Calculated properties

Experimentally, HfGeO4 (I41/a) has a volume of 10.34 Å³/atom (diffraction). When tetragonal HfGeO4 in No. 88 is calculated with r2SCAN, the volume is 10.3 Å³ per atom.
We ran r2SCAN on rhombohedral MnNiS2 in No. 160 and found that its volume is 18.6 Å³ per atom.
We ran r2SCAN+rVV10 on NiVF6 in R-3 and found that its volume is 11.4 Å³ per atom.
We ran r2SCAN+rVV10 on tetragonal V2BiYO8 in No. 82 and found that its volume is 12.1 Å³ per atom.
We ran r2SCAN on orthorhombic U4As3N4 in No. 38 and found that its volume is 17.5 Å³ per atom.
We ran r2SCANh on monoclinic SnMg2SiP4 in No. 6 and found that its volume is 22.8 Å³ per atom.
When trigonal PdLi2C2 in No. 164 is calculated with r2SCAN, the volume is 13.1 Å³ per atom.
We ran r2SCAN+U+rVV10 on monoclinic TiMnBr5 in No. 8 and found that its volume is 28.0 Å³ per atom.
We ran r2SCAN+D4 on monoclinic As8S10O in No. 8 (spin polarization neglected) and found that its volume is 26.0 Å³ per atom.
We ran r2SCAN+rVV10 on orthorhombic MnCd2CaTe4 in No. 31 and found that its volume is 35.8 Å³ per atom.
When cubic CrCu4Br7 in No. 216 is calculated with r2SCAN+U, the volume is 27.4 Å³ per atom.
We ran r2SCAN on V3AuC in Cmcm and found that its volume is 12.7 Å³ per atom.
We ran PBE on perovskite MnRbF3 and found that its volume is 15.8 Å³ per atom.
When Ag2CO3 (P21/m) is measured, the volume is 12.57 Å³/atom (diffraction). We ran PBE+D3 on monoclinic Ag2CO3 in No. 11 and found that its volume is 12.7 Å³ per atom.
Experimentally, CaCu3Mn4O12 (Im-3) has a volume of 9.49 Å³/atom (diffraction). When quadruple perovskite CaCu3Mn4O12 in Im-3 is calculated with r2SCAN, the volume is 9.3 Å³ per atom.
We ran HSEsol on HT-InLi3Br6 and found that its volume is 25.0 Å³ per atom.
When PaCl4F in Cc is calculated with r2SCAN+rVV10, the volume is 28.5 Å³ per atom.
We ran PBE on orthorhombic ZnMgSb in No. 62 and found that its volume is 22.7 Å³ per atom.
When tetragonal Pd5Co7Lu2 in No. 139 is calculated with r2SCAN, the volume is 14.0 Å³ per atom.
When LiCaC2N in R3m is calculated with r2SCAN+rVV10, the volume is 12.6 Å³ per atom.
We ran r2SCAN on cubic Mn2AgTe4 in No. 227 and found that its volume is 27.8 Å³ per atom.
We ran PBE on tetragonal ULi2N2 in No. 141 and found that its volume is 11.5 Å³ per atom.
We ran r2SCAN on NiOs2Ir2 in I4/mmm and found that its volume is 13.5 Å³ per atom.
When rhombohedral SnSiO3 in No. 160 is calculated with PBE, the volume is 10.4 Å³ per atom.